Q: What does PBE+D3(BJ) give for InB5N6 (P-6m2)?
A: The volume is 11.4 Å³/atom.

Q: What does PET-OMAD-S (machine-learned potential) give for SnBiSbS$_{4}$ (I-4m2, #119)?
A: The volume is 24.5 Å³/atom.

Task: estimate the PBE result for S (P3121).
Answer: volume 25.7 Å³/atom
Experiment gives S (Fddd) a volume of 25.32 Å³/atom (diffraction).

Q: What does PBEsol give for ilmenite-type MnNiO3 (R-3) (+0.8% biaxial strain in the (0001) plane)?
A: The volume is 9.2 Å³/atom.

Task: estimate the PBE+U result for Nd$_{2}$NiPtO$_{6}$ (P2$_{1}$/c, #14).
Answer: volume 12.4 Å³/atom

Task: estimate the PBE result for InAl$_{2}$GaO$_{6}$ (R3, #146) (+1% biaxial strain in the (0001) plane).
Answer: volume 10.1 Å³/atom

Q: What does LDA give for Ge2Sc2Te5 (R3m)?
A: The volume is 27.2 Å³/atom.

Task: estimate the PBEsol result for ZrSi$_{2}$O$_{6}$ (C2, #5).
Answer: volume 15.5 Å³/atom

Task: estimate the SevenNet-l3i5+D3(BJ) (machine-learned potential) result for Cd$_{3}$Mg$_{4}$S$_{4}$Se$_{3}$ (R3m, #160).
Answer: volume 25.0 Å³/atom

Task: estimate the PBE result for Ti$_{4}$AlGeC$_{2}$ (P-6m2, #187) (-1.2% biaxial strain in the (0001) plane).
Answer: volume 13.5 Å³/atom

Q: What does PBE give for ordered Ga$_{0.125}$Al$_{0.875}$ (P4/mmm, #123)?
A: The volume is 16.6 Å³/atom.

Task: estimate the PBE result for antifluorite lithium telluride (+1.5% uniaxial strain along [001]).
Answer: volume 23.2 Å³/atom
In experiments on unstrained Li2Te (Fm-3m), the volume is 22.93 Å³/atom (diffraction).